Simulation summary

Calculations on a neutral Zn vacancy in MgZnSiO4 (Imma) (28-atom cell) with HSEsol yield a calculated largest energy gap near the Fermi level of 3.471 eV, a calculated ε(lowest unoccupied) − ε(highest occupied) of 0.000 eV, a total spin magnetic moment of the cell of 2 μB and a largest local magnetic moment (spin contribution) of 0.214 μB.

Calculations on a neutral Al-site vacancy in wurtzite AlN (36-atom cell) with optB88-vdW yield a calculated largest energy gap near the Fermi level of 3.413 eV and a calculated ε(lowest unoccupied) − ε(highest occupied) of 0.370 eV. In experiments on undoped AlN (wurtzite, P63mc), the band gap is 6.2 eV (300 K, direct).

Calculations on GaAl5As6 (P3m1) with DFT-PBE yield a calculated largest energy gap near the Fermi level of 1.183 eV and a calculated ε(lowest unoccupied) − ε(highest occupied) of 1.183 eV.

Calculations on a neutral S-on-Hg antisite defect in HgCd3S3Se (P3m1) (32-atom cell) with DFT-HSE06 yield a calculated largest energy gap near the Fermi level of 1.519 eV and a calculated ε(lowest unoccupied) − ε(highest occupied) of 1.519 eV.

With HSE06@PBE, we obtain for InGaSe2 (P3m1) a calculated largest energy gap near the Fermi level of 1.150 eV and a calculated ε(lowest unoccupied) − ε(highest occupied) of 1.150 eV.

Calculations on Sb on the Mo site (next to 6 S) in MoSSe (P-6m2) (1 in 8) with HSEsol yield a calculated largest energy gap near the Fermi level of 0.340 eV and a calculated ε(lowest unoccupied) − ε(highest occupied) of 0.000 eV. When MoSSe (P3m1) is measured, the band gap is 1.96 eV (film, 1 layer, 13 K, scanning tunnelling spectroscopy).

With HSE06@PBE, we obtain for NaLiC2 (C2) a calculated largest energy gap near the Fermi level of 4.631 eV and a calculated ε(lowest unoccupied) − ε(highest occupied) of 4.631 eV.

Calculations on Mg2ZnO3 (P2/m) with DFT-HSE06 yield a calculated largest energy gap near the Fermi level of 4.537 eV and a calculated ε(lowest unoccupied) − ε(highest occupied) of 4.537 eV.

Calculations on cubic antiperovskite Li3OCl with DFT-HSE06 yield a calculated largest energy gap near the Fermi level of 6.461 eV and a calculated ε(lowest unoccupied) − ε(highest occupied) of 6.461 eV.

With DFT-r2SCAN, we obtain for α-Si3N4 (P31c) a calculated largest energy gap near the Fermi level of 5.239 eV and a calculated ε(lowest unoccupied) − ε(highest occupied) of 5.239 eV. Measurements on Si3N4 (P31c) find an optical gap of 5.6 eV (powder, diffuse reflectance edge).

With rev-vdW-DF2, we obtain for C on the N site (site 2 of 2) in BN (P-6m2) (4.17% C) a calculated largest energy gap near the Fermi level of 2.849 eV and a calculated ε(lowest unoccupied) − ε(highest occupied) of 0.375 eV. In experiments on undoped BN (P-6m2), the optical gap is 6.04 eV (deep-UV cryogenic micro-photoluminescence of the exciton).

With PBE0@PBE, we obtain for P on the Sb site in Al4SbAs3 (P-43m) (1 in 4) a calculated largest energy gap near the Fermi level of 2.190 eV and a calculated ε(lowest unoccupied) − ε(highest occupied) of 2.190 eV.

With HSE03, we obtain for Fe substituting for Hf in Ba3ZrHf2O9 (P4/mmm) (1 in 4) (remark: doubtful) a calculated largest energy gap near the Fermi level of 0.808 eV.

Calculations on K3BiO3 (P213) with HSE06@PBE yield a calculated largest energy gap near the Fermi level of 4.514 eV and a calculated ε(lowest unoccupied) − ε(highest occupied) of 4.514 eV.

With HSE03, we obtain for Sc4In3N7 (C2/m) a calculated largest energy gap near the Fermi level of 2.335 eV and a calculated ε(lowest unoccupied) − ε(highest occupied) of 2.335 eV.

With RPBE, we obtain for a two-dimensional crystal of Sc2Ge2S5 a calculated largest energy gap near the Fermi level of 1.093 eV and a calculated ε(lowest unoccupied) − ε(highest occupied) of 1.093 eV.

Calculations on a neutral P-on-In antisite defect in CuPt-type InAlP2 (28-atom cell) with RPBE+D3(BJ) yield a calculated largest energy gap near the Fermi level of 0.942 eV and a calculated ε(lowest unoccupied) − ε(highest occupied) of 0.565 eV. Experimentally, In0.5Al0.5P (zincblende random alloy, F-43m) has a smallest direct gap of 2.6 eV (film, low-temperature optical absorption).

Calculations on zircon-type HfSiO4 with DFT-PBEsol yield a calculated largest energy gap near the Fermi level of 5.092 eV and a calculated ε(lowest unoccupied) − ε(highest occupied) of 5.092 eV. Measurements on HfSiO4 (amorphous) find a band gap of 6.0 eV.

Calculations on a neutral Pb-site vacancy (next to 4 S and 2 Se) in Pb5S4Se (C2/m) (30-atom cell) with DFT-HSE06 yield a calculated largest energy gap near the Fermi level of 1.154 eV and a calculated ε(lowest unoccupied) − ε(highest occupied) of 0.000 eV.

Calculations on Li on the Zn site (site 2 of 2) in CdZn2S3 (R3) (1 in 8) with DFT-PBE yield a calculated largest energy gap near the Fermi level of 1.647 eV and a calculated ε(lowest unoccupied) − ε(highest occupied) of 0.000 eV.

With HSE03, we obtain for a neutral Cu-on-Li antisite defect (site 2 of 2) in Li2CuMoWO8 (P1) (26-atom cell) (remark: doubtful) a calculated largest energy gap near the Fermi level of 2.260 eV.

With HSE03, we obtain for Li2GaAlGe2 (R3m) a calculated largest energy gap near the Fermi level of 0.373 eV and a calculated ε(lowest unoccupied) − ε(highest occupied) of 0.373 eV.

With SCAN, we obtain for ScInGa2O6 (P-3m1) a calculated largest energy gap near the Fermi level of 2.662 eV and a calculated ε(lowest unoccupied) − ε(highest occupied) of 2.662 eV.

With HSE03, we obtain for Ba2SrHfTi2O9 (P3m1) a calculated largest energy gap near the Fermi level of 3.401 eV and a calculated ε(lowest unoccupied) − ε(highest occupied) of 3.401 eV.